Q: What does r2SCAN give for monoclinic Ni$_{3}$Mo$_{2}$O$_{8}$(TeO$_{3}$) (#12)?
A: The highest magnetic moment on any atom is 1.63 μ_B, the magnetic polarization J is 0.00 T and the magnetic energy difference ΔE = E$_{other}$ − E$_{FM}$ (lowest-energy other order) is -2 meV per magnetic atom.

Q: What does r2SCAN+rVV10 give for the (118) facet of tetragonal KBaAg$_{2}$Te$_{4}$ (#107)?
A: The surface energy γ is 0.5 J/m².

In the lab, InP (F-43m) shows a thermal conductivity of 70 W/(m K) (cubic) and a thermal conductivity of 68 W/(m K) (zincblende, 298 K).
Q: What does r2SCAN+rVV10 give for zinc blende InP (#216)?
A: The lattice thermal conductivity κ$_{a}$ at 300 K from r2SCAN BTE calculations is 70.79 W/m·K, the lattice contribution to the thermal conductivity along b at 300 K (Boltzmann transport, r2SCAN meta-GGA) is 70.79 W/m·K, the κ$_{L}$,c(300 K) from DFT (r2SCAN) + phonon BTE is 70.79 W/m·K, the phonon MFP at 50% of cumulative κ$_{L}$ at 300 K from the Boltzmann transport equation with r2SCAN is 735.2 nm, the isotopically pure average lattice thermal conductivity at 300 K (r2SCAN, BTE) is 71.50 W/m·K and the four-phonon scattering fraction for heat-carrying modes at 300 K from the Boltzmann transport equation with r2SCAN is 33.7 %.

Measurements on SrTa4O11 (P6322) find a volume of 13.05 Å³/atom (295 K, diffraction).
Q: What does r2SCAN+rVV10 give for hexagonal SrTa$_{4}$O$_{11}$ (#182)?
A: The V/N is 13 Å3/atom.

Task: estimate the HSE06 result for orthorhombic RbClO$_{4}$.
Answer: calculated lowest direct bandgap 8.02 eV

Q: What does r2SCAN give for the (110) facet of garnet-type La$_{3}$Sc$_{2}$Ga$_{3}$O$_{12}$ (remark: perhaps lowered by a distortion)?
A: The surface energy γ is 2.1 J/m².

Measurements on AgInSe2 (I-42d) find a volume of 27.00 Å³/atom (diffraction).
Task: estimate the HSE06 result for tetragonal AgInSe$_{2}$.
Answer: V/N 28 Å3/atom

Task: estimate the Boltzmann equation in r2SCAN, with Li's mass set to 23 result for tetragonal LiCuO (#139) (temperature: 300, mass of: Li, mass: 23.0).
Answer: r2SCAN Boltzmann-transport lattice thermal conductivity κ$_{lat}$ at 300 K, averaged over x, y and z, with the mass of one element artificially changed 6.15 W/m·K, largest eigenvalue of κ$_{lat}$ (r2SCAN, phonon BTE, T = 300 K, one element's mass altered) 6.25 W/m·K, r2SCAN BTE phonon thermal conductivity κ$_{ph}$ in the direction of poorest heat conduction at 300 K, with one element assigned a different mass 6.11 W/m·K, κ$_{lat}$ anisotropy ratio (max/min) at 300 K from the r2SCAN phonon BTE with mass substitution on a single element 1.02, isotopically pure average lattice thermal conductivity at 300 K (r2SCAN, BTE, one element's mass changed) 6.27 W/m·K and average phonon linewidth-to-frequency ratio at 300 K from the r2SCAN Boltzmann transport equation with the mass of one element modified 1.96 %

Task: estimate the rev-vdW-DF2 result for rhombohedral Bi$_{2}$SeS$_{2}$ (#166).
Answer: V/N 27 Å3/atom

Q: What does HSE06 give for hexagonal YGaO$_{3}$ (#185)?
A: The calculated electronic band gap is 4.7 eV.

Task: estimate the HSE06 result for tetragonal ordered Mg$_{0.25}$Cd$_{0.25}$Zn$_{0.5}$S (#121).
Answer: calculated lowest direct bandgap 3.21 eV

Q: What does r2SCAN+rVV10 give for the (211) facet of tetragonal CaLa$_{2}$Te$_{4}$ (#122) (remark: perhaps lowered by a distortion)?
A: The surface energy γ is 0.6 J/m².

Task: estimate the r2SCAN result for monoclinic Sr$_{3}$B$_{2}$S$_{6}$ (#15).
Answer: lattice thermal conductivity κ$_{a}$ at 300 K from r2SCAN BTE calculations 1.83 W/m·K, lattice contribution to the thermal conductivity along b at 300 K (Boltzmann transport, r2SCAN meta-GGA) 1.54 W/m·K, κ$_{L}$,c(300 K) from DFT (r2SCAN) + phonon BTE 1.42 W/m·K, phonon MFP at 50% of cumulative κ$_{L}$ at 300 K from the Boltzmann transport equation with r2SCAN 16.7 nm, isotopically pure average lattice thermal conductivity at 300 K (r2SCAN, BTE) 1.64 W/m·K and four-phonon scattering fraction for heat-carrying modes at 300 K from the Boltzmann transport equation with r2SCAN 8.2 %

Q: What does r2SCAN give for monoclinic Ba$_{2}$Pb$_{3}$O$_{8}$ (#12)?
A: The crystallographic density D$_{x}$ is 7.35 g/cm³, the energy relative to the most stable decomposition products is 0 meV per atom and the E$_{coh}$ is 4.38 eV/atom.

Q: What does r2SCAN give for the (11-21) surface of Hf6C (P-31m)?
A: The surface energy γ is 2.1 J/m².

Q: What does AMSET without the carriers' screening of phonons (r2SCAN's bands fitted to HSE06's, with spin-orbit coupling) give for orthorhombic In$_{5}$P$_{3}$S$_{3}$ (#25)?
A: The electron mobility at 900 K (AMSET) is 58 cm2/V·s, the maximum n-type power factor at 900 K (AMSET) is 4.2 μW/(cm K²), the thermoelectric power from AMSET for 10¹⁹ electrons/cm³ at 900 K is -218 uV/K, the ZT at optimal n-type doping (T = 900 K, assumed κ$_{L}$) is 0.31, the second-best-axis μ$_{n}$ at 900 K computed with AMSET is 58 cm2/V·s and the Fröhlich scattering rate for electrons in the pristine material at 900 K is 146.5 per ps.

Task: estimate the r2SCAN+rVV10 result for monoclinic NdYCl$_{3}$ (#12).
Answer: B$_{0}$ 33 GPa

Q: What does r2SCAN give for orthorhombic Sc$_{5}$Pd$_{4}$Si$_{6}$ (#71)?
A: The phonon-limited resistivity at 300 K along the most conductive direction (r2SCAN) is 31.28 μΩ cm.

In experiments on MgSnO3 (phase not stated), the thermal conductivity is 0.0761 W/(cm K) (317.3 K, bulk density 5.18 g/cm3, water absorption 0.26%).
Task: estimate the Boltzmann equation in the hybrid HSE06 result for ilmenite-type MgSnO$_{3}$ (#148).
Answer: κ$_{ph}$ anisotropy ratio (max/min, 300 K, HSE06-BTE) 1.10, κ$_{L}$ along the lowest-κ direction at 300 K (HSE06, BTE) 12.02 W/m·K, mean relative phonon linewidth at 300 K (HSE06) 1.4 % and average lattice thermal conductivity at 300 K from the Boltzmann transport equation (HSE06) 12.82 W/m·K

Q: What does r2SCAN give for the (100) facet of orthorhombic Zn$_{2}$TiON$_{2}$ (#36)?
A: The surface energy γ is 1.2 J/m².

Q: What does the Boltzmann equation for a metal (r2SCAN, scaled by Ziman's formula, with PBEsol's spin-orbit correction) give for orthorhombic Ba$_{2}$PtGe$_{3}$ (#69)?
A: The phonon contribution to the resistivity at 77 K from Ziman's formula with the r2SCAN functional and any spin-orbit coupling (SOC) correction is 26.06 μΩ cm.

Q: What does r2SCAN give for the (100) facet of orthorhombic SrCaSi (#62)?
A: The surface energy γ is 0.7 J/m².

Task: estimate the r2SCAN+U result for cubic Mg$_{3}$FeO$_{4}$ (#221).
Answer: E$_{form}$ -2.6 eV/atom

Q: What does r2SCAN+U give for tetragonal TiVO$_{4}$ (#109)?
A: The frequency of the highest optical mode at q = 0 neglecting LO–TO splitting is 819 1/cm, the strongest IR peak intensity normalized to the sum of all IR intensities is 47 %, the IR intensity of the strongest mode is 7351 km/mol per formula unit and the total IR intensity per unit volume is 258.95 km/mol per Å³.